DFT results

When HfRb$_{2}$Te$_{3}$ (space group No. 14) is calculated with r2SCANh, the magnetic moment is 0.00 μ_B/atom. When Ba2PbTiO6 (space group Cm) is calculated with r²SCAN, the magnetic moment is 0.00 μ_B/atom. We ran r²SCAN on In$_{3}$Ni$_{2}$Sr$_{3}$ (space group No. 12) and found that its magnetic moment is 0.00 μ_B/atom. We ran r²SCAN on IrRb$_{8}$Si$_{45}$ (space group No. 115) and found that its magnetic moment is 0.00 μ_B/atom. We ran r²SCAN on Ac2MgO4 (space group I4/mmm) and found that its magnetic moment is 0.00 μ_B/atom. We ran r²SCAN on Li3OF (space group Pm-3m) and found that its magnetic moment is 0.00 μ_B/atom. We ran r2SCAN+rVV10 on W$_{3}$LiSi$_{6}$ (space group No. 129) (remark: the magnetic order is undecided) and found that its magnetic moment is 0.00 μ_B/atom. We ran r²SCAN on Sn$_{7}$Co$_{16}$Fe$_{7}$LiP (space group No. 160) and found that its magnetic moment is 1.38 μ_B/atom. When BiCaLi$_{7}$ (space group No. 156) is calculated with r2SCAN+rVV10, the magnetic moment is 0.00 μ_B/atom. When Cu$_{3}$IrH (space group No. 74) is calculated with r²SCAN, the magnetic moment is 0.00 μ_B/atom. When Ni3Ga2Si (space group P-3m1) is calculated with r²SCAN, the magnetic moment is 0.00 μ_B/atom. When Mn$_{8}$Ca$_{3}$NaO$_{16}$ (space group No. 6) is calculated with r2SCAN+U, the magnetic moment is 0.00 μ_B/atom. When LiScZr2N4 (space group R-3m) is calculated with r²SCAN, the magnetic moment is 0.00 μ_B/atom. When Al$_{3}$Pd$_{2}$Sm (space group No. 191) is calculated with r²SCAN (remark: 4f moments left out), the magnetic moment is 0.00 μ_B/atom. Experimentally, it has a saturation moment per atom of 0.02667 μB (single crystal, 1.9 K, SQUID magnetometry). When AgCd2GaTe4 (space group I-42m) is calculated with r2SCAN+rVV10, the magnetic moment is 0.00 μ_B/atom. When Ni$_{2}$GeAs (space group No. 187) is calculated with r²SCAN, the magnetic moment is 0.00 μ_B/atom. We ran r²SCAN on Sc$_{2}$ON (space group No. 141) and found that its magnetic moment is 0.00 μ_B/atom. When Mg$_{2}$PbO$_{4}$ (space group No. 91) is calculated with HSE06, the magnetic moment is 0.00 μ_B/atom. We ran r2SCAN+U+rVV10 on KNi2TiO3(AsO4) (space group R-3) and found that its magnetic moment is 0.00 μ_B/atom. We ran r2SCAN+U+rVV10 on ReV$_{8}$RuCu$_{6}$O$_{32}$ (space group No. 12) (remark: the magnetic order is undecided) and found that its magnetic moment is 0.02 μ_B/atom. When SnSrRb$_{2}$O$_{4}$ (space group No. 82) is calculated with HSE06, the magnetic moment is 0.00 μ_B/atom. We ran r2SCAN0 on AgCa$_{15}$O$_{16}$ (space group No. 12) (remark: the magnetic order is undecided) and found that its magnetic moment is 0.03 μ_B/atom. We ran r²SCAN on ScBiSrBaO$_{6}$ (space group No. 82) and found that its magnetic moment is 0.00 μ_B/atom. When TaNbMo2B4 (space group Pm) is calculated with PBEsol, the magnetic moment is 0.00 μ_B/atom.